crystal, symmetry, system, functional, remark, result, experiment
In8PAs6Sb, Cm, "Ti substituting for In (site 8 of 8), 1 in 16", r²SCAN+rVV10, -, total magnetic moment per cell 0.926 μ_B; maximum local spin moment 0.782 μ_B, -
rhombohedral ordered GaSe₀.₅S₀.₅, R3m, "two-dimensional crystal, thickness of 3 layers", r²SCAN+D3(BJ), -, mean distance to the closest neighbouring atom 2.393 Å; out-of-plane distance between the outermost atoms 20.48 Å; mean interlayer spacing ⟨d⟩ 7.906 Å, -
orthorhombic NbRhNi, Amm2, "(100)-oriented surface, 5.8 Å thick", r²SCAN+rVV10, -, work function φ 4.45 eV, -
Nb4MoS10, R3m, "neutral S vacancy (site 1 of 10), 45-atom cell", r²SCAN+D3(BJ)-ATM, -, D(E) averaged from about 0.4 eV below to about 0.4 eV above E_F 0.526 states/eV per atom, -
tetragonal ordered ZnS₀.₂₅Te₀.₇₅, I4̄2m, -, Stillinger-Weber (force field), -, G_Hill 28.84 GPa; Hill-averaged Young's modulus 76.90 GPa; C11 106.0 GPa; C12 61.44 GPa; C13 62.62 GPa; C33 106.3 GPa, -
monoclinic K₃ScH₂F₄, C2/m, -, HSE06, -, heat of formation -2.42 eV atom⁻¹, -
monoclinic CoCu₇Al₂, Pm, -, vdW-DF, -, D(E) averaged from about 0.4 eV below to about 0.4 eV above E_F 0.472 states/eV per atom; spin polarisation in the vicinity of the Fermi level -23.49 %; maximum local spin moment 0.818 μ_B, -
tetragonal Be₁₂Fe, I4/mmm, "v(Fe)×, supercell of 52 atoms", r²SCAN, -, D(E) averaged from about 0.4 eV below to about 0.4 eV above E_F 0.169 states/eV per atom, -
CrPd₂O₆, -, "Cr(Pd)× in a sheet, supercell of 27 atoms", GGA-PBEsol, -, calculated energy separation between the highest filled and lowest empty states 0.000 eV, -
orthorhombic LaHCl₂, Cmcm, -, rVV10, -, electron effective mass 2.80 mₑ, -
TaCo8, I4/mmm, -, LDA, doubtful: it includes the strain energy of another functional's geometry, heat of formation -0.03 eV atom⁻¹, -
orthorhombic ZnNiGaO₄, Imma, "Hg(Zn), 1 of 4 replaced", r²SCAN, -, a 5.913 Å; cell length b 5.885 Å; cell length c 8.367 Å; average bond length at the dopant site (4 nearest neighbors) 2.154 Å; change in average atomic volume 3.567 %, -
orthorhombic Pd₃Au₃Cu₂, Immm, -, r²SCAN+SOC, doubtful: it includes the strain energy of another functional's geometry, heat of formation -0.15 eV atom⁻¹, -
orthorhombic Co₂IrCu₂Al₃, Pmm2, -, GGA-PBEsol, -, D(E) averaged from about 0.4 eV below to about 0.4 eV above E_F 0.547 states/eV per atom; spin polarisation in the vicinity of the Fermi level -0.14 %; maximum local spin moment 0.738 μ_B, -
cubic BaSnO₃, Pm3̄m, "Baᵢ×, 40-atom supercell, elemental reference states", PET-MAD-S 1.6 (machine-learned potential), -, energy of formation 8.05 eV, -
LaY2Ni4Zn2, C2/m, "(010) surface, 6.2 Å film", HSE06, doubtful: it includes the strain energy of another functional's geometry, surface energy γ 1.34 J m-2, -
scheelite-type YVO₄, -, -, r²SCAN+rVV10, -, volume per atom 11.7 Å^3/atom, YVO4 (I41/amd): volume 13.28 Å³/atom (diffraction)
tetragonal MnFe₂Al₃, P4/mmm, "(101)-oriented surface, 8.1 Å thick", GGA-PBEsol, -, work function φ 4.23 eV, -
Ca2CrNbO6, P21/c, "(010) surface, 8.2 Å film", r²SCAN, not the ground state, electron affinity (EA) 3.58 eV, -
SrRhGa3, I4mm, "(100) surface, 6.5 Å film", HSE06, -, work function φ 3.58 eV, -
tetragonal Ca₂ScPd₄Ge₃, P4̄m2, -, r²SCAN+rVV10, -, D(E) averaged from about 0.4 eV below to about 0.4 eV above E_F 0.543 states/eV per atom, -
rhombohedral Hf₂V₃Pt, R3̄m, "Pt(V)×, supercell of 24 atoms", PBEsol+DMFT, -, largest long-lived d-shell local moment in the paramagnetic state 0.286 μ_B; maximum equal-time d-shell moment 1.927 μ_B, -
orthorhombic Ca₂Cu₄GeAs₃, C222, "Pb(As) (4-fold site), 1 of 9 replaced", r²SCAN, -, substitutional energy 1.03 eV, -
cubic HfIr₂Zn, Fm3̄m, "Ga(Zn), 1 of 8 replaced", rev-vdW-DF2, doubtful: it includes the strain energy of another functional's geometry, substitutional energy -0.01 eV, -